[r²SCAN] MgHg2ZnTe4 [No. 25]: density = 6.258 g/cm³, mean distance to the nearest neighbour = 2.731 Å, lattice constant a = 4.550 Å, lattice constant b = 9.129 Å, lattice constant c = 6.396 Å, mean distance from the Mg site to its 4 nearest neighbours = 2.795 Å
[r²SCAN] Ir3Ru [Imm2]: density = 20.02 g/cm³, mean distance to the nearest neighbour = 2.686 Å, lattice constant a = 2.726 Å, lattice constant b = 8.735 Å, lattice constant c = 4.722 Å, mean distance from Ru to its 12 nearest neighbours = 2.708 Å
[r²SCAN+rVV10] Sb4Si3GeS4 [I-42m]: density = 5.133 g/cm³, mean distance to the nearest neighbour = 2.665 Å, lattice constant a = 5.164 Å, lattice constant c = 18.73 Å, mean distance from the Sb site to its 9 nearest neighbours = 2.988 Å
[r²SCAN] Al2SnGeSe3S [No. 8]: density = 4.400 g/cm³, mean distance to the nearest neighbour = 2.482 Å, lattice constant a = 11.06 Å, lattice constant b = 6.167 Å, lattice constant c = 7.901 Å, β of the conventional cell = 133.9 °
[r²SCAN] BaS2 [No. 140]: density = 4.027 g/cm³, mean distance to the nearest neighbour = 2.494 Å, lattice constant a = 6.363 Å, lattice constant c = 8.208 Å, mean distance from the Ba site to its 8 nearest neighbours = 3.272 Å; vs measured: BaS2 (YbS2 type, C2/c): density = 3.84 g/cm³ (single crystal, X-ray density, X-ray diffraction)
[r²SCAN] Hf2Zr3NbN6 [P-62m]: density = 9.589 g/cm³, mean distance to the nearest neighbour = 2.259 Å, lattice constant a = 5.436 Å, lattice constant c = 5.465 Å, mean distance from the Nb site to its 6 nearest neighbours = 2.251 Å
[r²SCAN] TiIrAl5 [P4/mmm]: density = 5.513 g/cm³, mean distance to the nearest neighbour = 2.584 Å, lattice constant a = 4.141 Å, lattice constant c = 6.586 Å, mean distance from the Ir site to its 8 nearest neighbours = 2.492 Å
[r²SCAN] ZrTiHf2O8 [Immm]: density = 7.146 g/cm³, mean distance to the nearest neighbour = 2.017 Å, lattice constant a = 6.334 Å, lattice constant b = 6.763 Å, lattice constant c = 6.770 Å, mean distance from the Hf site to its 6 nearest neighbours = 2.082 Å
[r²SCAN] NaLuO2 [No. 194]: density = 7.216 g/cm³, mean distance to the nearest neighbour = 2.304 Å, lattice constant a = 3.307 Å, lattice constant c = 11.18 Å, mean distance from the Na site to its 6 nearest neighbours = 2.512 Å
[GGA-PBEsol] LaPt [No. 63]: density = 11.39 g/cm³, mean distance to the nearest neighbour = 3.004 Å, lattice constant a = 3.945 Å, lattice constant b = 10.98 Å, lattice constant c = 4.493 Å, mean distance from the La site to its 9 nearest neighbours = 3.215 Å; vs measured: a = 3.974, b = 11.037, c = 4.558 Å (on the paper's own axes)
[r²SCAN+rVV10] Sc2S2Te [R3m]: density = 3.959 g/cm³, mean distance to the nearest neighbour = 2.645 Å, lattice constant a = 3.815 Å, lattice constant c = 28.12 Å, mean distance from the Sc site to its 6 nearest neighbours = 2.694 Å
[r²SCAN] KRb2Cu3P2 [R-3m]: density = 3.811 g/cm³, mean distance to the nearest neighbour = 2.711 Å, lattice constant a = 5.903 Å, lattice constant c = 20.04 Å, mean distance from the Rb site to its 14 nearest neighbours = 3.528 Å
[GGA-PBEsol] Lu3TaO7 [No. 20]: density = 9.782 g/cm³, mean distance to the nearest neighbour = 2.070 Å, lattice constant a = 7.414 Å, lattice constant b = 10.29 Å, lattice constant c = 7.281 Å, mean distance from the Lu site to its first shell of neighbours = 2.346 Å
[r²SCAN] PdAuNiSn [No. 156]: density = 11.03 g/cm³, mean distance to the nearest neighbour = 2.520 Å, lattice constant a = 4.022 Å, lattice constant c = 5.165 Å, mean distance from the Pd site to its 6 nearest neighbours = 2.662 Å
[r²SCAN] ordered Ba0.25Sr1.75Au [No. 156]: density = 4.917 g/cm³, mean distance to the nearest neighbour = 3.125 Å, lattice constant a = 9.155 Å, lattice constant c = 7.158 Å, mean distance from Ba to its 3 nearest neighbours = 3.213 Å, mean distance from Sr to its 3 nearest neighbours = 3.128 Å
[HSE] BaW2S6 [No. 12]: density = 5.118 g/cm³, mean distance to the nearest neighbour = 2.411 Å, lattice constant a = 5.943 Å, lattice constant b = 10.67 Å, lattice constant c = 7.242 Å, β of the conventional cell = 99.84 °